DFT results

formula; space group; system; method; result; measured
Co5Ge3; #65; +2.4% equibiaxial strain in (010); GGA-PBEsol; "longest distance from Co to its first shell of neighbours 2.804 Å; strain normal to the (010) plane -2.341 %"; -
TiW2O8; P-3m1; on the lattice of ZrW2O8; r2SCAN+rVV10; mean electron effective mass 0.99 electron masses; -
Bi2HfBaO8; #12; -; mBEEF; formation energy -1.94 eV per atom; -
lanthanum diphosphide; #225; -; HSE; volume 26.1 Å³ per atom; LaP2 (Cc): volume 22.77 Å³/atom (diffraction)
C6Al2Cl10N2Te4; #2; -; rVV10; mean electron effective mass 1.23 electron masses; -
C9H5N; #2; -1.5% equibiaxial strain in (010); r2SCAN+rVV10; "energy relative to the unstrained cell 0.966 meV/atom; mean in-plane stress, positive in tension -1.047 GPa"; -
Pt4Cu3Co; #123; -; LDA; net magnetic moment 0.32 μB per atom; -
MoZrHf2Se8; #12; -; rev-vdW-DF2; volume 24.2 Å³ per atom; -